DFT results

[DFT (r2SCAN)] Cu24MnSn3W4S32 (No. 121): E_form = -0.45 eV atom⁻¹
[DFT (PBEsol)] Sr2Ag3In (Cm): E_form = -0.32 eV atom⁻¹
[DFT (r2SCAN)] Sc2Rh5Sb (No. 55): E_form = -0.86 eV atom⁻¹
[DFT (r2SCAN)] LaRuIn5 (No. 123): E_form = -0.43 eV atom⁻¹
[DFT (r2SCAN)] Sr4Rh (No. 64): E_form = -0.17 eV atom⁻¹
[DFT (r2SCAN)] PdTe5 (No. 10): E_form = -0.13 eV atom⁻¹
[DFT (r2SCAN)] Ba3Ag4Au4 (No. 71): E_form = -0.50 eV atom⁻¹
[r2SCAN+rVV10] 1T-ZrTe2 (No. 164): E_form = -1.05 eV atom⁻¹ [experimental value: formation enthalpy -294.1 kJ/mol (powder, 298.15 K, fluorine combustion calorimetry)]
[hybrid DFT (HSE06)] KSmTe2 (No. 166): E_form = -1.64 eV atom⁻¹
[DFT (r2SCAN)] Pt7Sn8WS8 (P1): E_form = -0.54 eV atom⁻¹
[DFT (r2SCAN)] AuSc7B24O48 (C2): E_form = -2.74 eV atom⁻¹
[DFT (r2SCAN)] Be15CrS16 (No. 160): E_form = -1.16 eV atom⁻¹
[DFT (r2SCAN)] SrAlH5 (No. 62): E_form = -0.36 eV atom⁻¹
[DFT (r2SCAN)] In2TeSe (No. 187): E_form = -0.56 eV atom⁻¹
[r2SCAN+rVV10] Y4Al2O9 (No. 14): E_form = -3.74 eV atom⁻¹
[DFT (r2SCAN)] CaGd4O7 (P-1): E_form = -3.60 eV atom⁻¹
[r2SCAN0] Ba7Sr8LuO2(O2)15 (P1): E_form = -2.08 eV atom⁻¹
[DFT (r2SCAN)] Ba2TeBr2 (Pnma): E_form = -2.30 eV atom⁻¹
[DFT (r2SCAN)] Cd15Be8PdO24 (No. 1): E_form = -1.70 eV atom⁻¹
[hybrid DFT (HSE06)] La7Ta3W4O30 (No. 146): E_form = -3.04 eV atom⁻¹
[hybrid DFT (HSE06)] CaMg2Sb2 (No. 164): E_form = -0.85 eV atom⁻¹
[r2SCAN+D4] 4H-GaSe: E_form = -0.68 eV atom⁻¹ [experimental value: GaSe (phase not stated): formation enthalpy -146.4 kJ/mol (298 K)]
[r2SCAN+rVV10] α-PdBi2 (No. 12): E_form = -0.21 eV atom⁻¹
[r2SCANh] Mg8HgCd3Zn4S16 (I-4m2): E_form = -1.26 eV atom⁻¹